Calculated properties

With r2SCAN+rVV10, we obtain for LiYTe2 (I41/amd) a theoretical band gap of 1.24 eV.
With DFT-HSE06, we obtain for Th2N2Te (I4/mmm) a theoretical band gap of 2.34 eV.
Calculations on LiZn2AlTe4 (Pnma) with r2SCAN+rVV10 yield a theoretical band gap of 2.02 eV.
With DFT-r2SCAN, we obtain for Zr2AsS2 (R-3m) a theoretical band gap of 0.00 eV.
With DFT-r2SCAN, we obtain for AcPd2Al (Cmcm) a theoretical band gap of 0.00 eV.
With DFT-r2SCAN, we obtain for ZrHg3 (Pm-3m) a theoretical band gap of 0.00 eV. In experiments on it, the band gap is 0 eV (a metal, no gap).
Calculations on CaTe (P63/mmc) with DFT-r2SCAN yield a theoretical band gap of 2.06 eV. Experimentally, CaTe (Fm-3m) has an optical gap of 4.1 eV.
Calculations on PbMg2I6 (P-3m1) with DD-RSH-CAM with spin-orbit coupling yield a theoretical band gap of 3.26 eV.